1. Cs2TeF6 (R3m): DFT (r2SCAN) calculated bandgap 4.70 eV
2. tetragonal CaBe<sub>4</sub>CN<sub>2</sub> (P4/mmm): r2SCAN+rVV10 G-modulus 104 GPa, elastic modulus 258 GPa
3. tetragonal Li<sub>2</sub>CuF<sub>6</sub> (P4<sub>2</sub>/mnm): DFT (r2SCAN) net magnetic moment μ 0.00 μB/atom
4. trigonal AlSbSiO<sub>6</sub> (P312): DFT (r2SCAN) net magnetic moment μ 0.00 μB/atom
5. SrLaNbVO6 (Pc): DFT (r2SCAN) mean atomic volume 12.7 Å^3/atom
6. Pb3P2S8 (P213): r2SCAN+rVV10 net magnetic moment μ 0.00 μB/atom
7. monoclinic BaPb<sub>2</sub>TeO<sub>6</sub> (C2/m): r2SCANh formation energy -1.64 eV atom⁻¹
8. tetragonal Eu<sub>3</sub>SiO<sub>5</sub> (I4/mcm): DFT (r2SCAN) calculated smallest direct gap 0.33 eV
9. monoclinic BeSO<sub>4</sub> (Cc): hybrid DFT (HSE06) calculated smallest direct gap 8.89 eV, theoretical density 2.39 g/cc [observed: BeSO4 (α, tetragonal, I-4): density = 2.44 g/cm³]
10. tetragonal MnU<sub>2</sub>N<sub>2</sub> (I4/mmm): r2SCAN+rVV10 theoretical density 10.10 g/cc, signed distance to the hull of all other phases (positive above) 329 meV per atom, cohesive energy 5.93 eV atom⁻¹, density of states at the Fermi energy 0.84 per eV per atom
11. orthorhombic NaMn<sub>2</sub>CuAs<sub>2</sub> (Amm2): a test of r2SCAN's magnetic order (no splitting calculated) average altermagnetic spin splitting (HSE06) 0.000 eV
12. FeTi2O6 (P42/mnm): r2SCAN+U net magnetic moment μ 0.00 μB/atom
13. tetragonal PtSi<sub>2</sub>O<sub>6</sub> (P4<sub>2</sub>/mnm): r2SCAN+rVV10 calculated bandgap 2.34 eV
14. K2MoO3S (C2/m): hybrid DFT (HSE06) calculated smallest direct gap 4.04 eV
15. trigonal MoPdP<sub>8</sub> (P-31c): DFT (r2SCAN) mean atomic volume 15.5 Å^3/atom
16. rhombohedral AcTiO<sub>3</sub> (R-3m): r2SCAN+U formation energy -3.53 eV atom⁻¹
17. orthorhombic MoTcBr<sub>7</sub> (Amm2): r2SCAN+rVV10 maximum on-site magnetic moment 1.88 μ_B, μ_0M_s 0.00 T, E(lowest non-FM order) − E(FM) -75.5 meV per magnetic atom
18. NaYCu2O4 (Cmmm): r2SCAN+rVV10 net magnetic moment μ 0.00 μB/atom
19. Na2VIO7 (P-1): r2SCAN+U G-modulus 23 GPa, elastic modulus 58 GPa
20. trigonal MnF<sub>2</sub> (P-31m): r2SCANh calculated smallest direct gap 4.34 eV, theoretical density 4.06 g/cc [observed: MnF2 (P42/mnm): density = 3.891 g/cm³ (298 K); MnF2 (rutile, P42/mnm): band gap = 9.0 eV]
21. Fe2(PO4)Cl (I41/a): r2SCAN+U calculated bandgap 2.37 eV
22. trigonal Mg<sub>2</sub>MnPCl<sub>3</sub> (P3m1): DFT (r2SCAN) net magnetic moment μ 0.00 μB/atom
23. tetragonal FeRh<sub>3</sub>N (P4/mmm): DFT-PBE formation energy 0.20 eV atom⁻¹
24. rhombohedral LiNbN<sub>2</sub> (R-3m): r2SCAN+rVV10 mean atomic volume 10.3 Å^3/atom
25. tetragonal UPS (I4mm): DFT (r2SCAN) (remark: the magnetic order is undecided) net magnetic moment μ 0.88 μB/atom [observed: UPS (P4/nmm): saturation moment per atom = 0.3467 μB (5 K, spontaneous moment from easy-axis magnetisation)]
26. cubic CuMn<sub>7</sub>O<sub>12</sub> (Im-3): DFT (r2SCAN) net magnetic moment μ 1.30 μB/atom
27. orthorhombic LaPt<sub>2</sub>B<sub>2</sub> (Fddd): DFT (r2SCAN) theoretical density 11.40 g/cc, signed distance to the hull of all other phases (positive above) 175 meV per atom, cohesive energy 6.25 eV atom⁻¹, density of states at the Fermi energy 0.43 per eV per atom
28. Cs2K2OI2 (I4/mmm): diffusion Monte Carlo on cohesion (with LDA's fixed nodes, against r2SCAN+rVV10) ΔE<sub>coh</sub> (DMC − DFT) -0.08 eV atom⁻¹
29. rhombohedral Cs<sub>3</sub>AgTe<sub>2</sub> (R-3c): r2SCAN+rVV10 net magnetic moment μ 0.00 μB/atom
30. rhombohedral SrLaFe<sub>2</sub>O<sub>6</sub> (R-3): DFT (r2SCAN) maximum on-site magnetic moment 3.72 μ_B, μ_0M_s 0.40 T, E(lowest non-FM order) − E(FM) -84 meV per magnetic atom
31. cubic HfW<sub>2</sub>O<sub>8</sub> (P2<sub>1</sub>3): r2SCANh calculated bandgap 5.29 eV
32. monoclinic CoZr<sub>2</sub>S<sub>4</sub> (Cm): DFT (r2SCAN) mean atomic volume 19.4 Å^3/atom